Crystal	Symmetry	Case	Method	Remark	Result	experiment
rutile-type ZrO2	P42/mnm	-1.5% biaxial strain in the (001) plane	PET-OMat-S+D3(BJ) (machine-learned potential)	-	strain-induced change in total energy 6.048 meV per atom; avg. in-plane stress (+ = tension) -5.096 GPa	-
orthorhombic MgPbZr2S6	Pmm2	under biaxial strain of +0.5% in the (100) plane	PET-OMAD-S (machine-learned potential)	-	volume 27.3 Å³/atom	-
Mn3NiN	P4/mmm	-	PBE	-	DOS within ~0.2 eV of E_F 0.831 states/eV per atom; electron spin polarization in an energy window around E_F 57.25 %; highest spin moment of any atom 3.014 μB	-
hexagonal Mn6PtAl2	P-62m	under 5 GPa	PBEsol	doubtful	volume 11.5 Å³/atom	-
tetragonal cesium silver antimony iodide	P4/mmm	under biaxial strain of +1.2% in the (100) plane	PBEsol	-	avg. in-plane stress (+ = tension) 0.404 GPa	-
monoclinic NiVSbO6	Cc	-	PBEsol	not the ground state	enthalpy of formation -1.48 eV per atom	-
cubic lead chloride	Fm-3m	-	PBEsol	-	density 5.568 g/cm³; average nearest-neighbor distance ⟨d_NN⟩ 2.998 Å; unit-cell parameter a 6.922 Å; average Pb-site bond length (8 nearest neighbors) 2.998 Å	PbCl2 (orthorhombic, Pnma): density 5.9 g/cm³ (298 K)
monoclinic Sc3AlN4	P2_1/m	-	r2SCAN	-	shortest Al–neighbor distance in the first coordination shell 2.099 Å; first-shell Al bond distance (max.) 2.192 Å	-
pyrochlore Y2Hf2O7	Fd-3m	-0.5% uniaxial strain along [110]	PBE	-	computed minimum direct band gap 3.304 eV	-
orthorhombic Ga2AlSb3	Imm2	-	SevenNet-l3i5 (machine-learned potential)	-	volume 29.8 Å³/atom	-
monoclinic LaScTa2O8	Cm	-	SevenNet-0 (machine-learned potential)	without LO-TO splitting	highest-frequency Γ mode without LO–TO splitting 880 cm⁻¹	-
B2 rubidium bromide	-	-	PBE+D3(BJ)	without LO-TO splitting	highest-frequency Γ mode without LO–TO splitting 77 cm⁻¹	RbBr (Fm-3m): highest zone-centre phonon 88 cm⁻¹ (film, far-infrared transmission)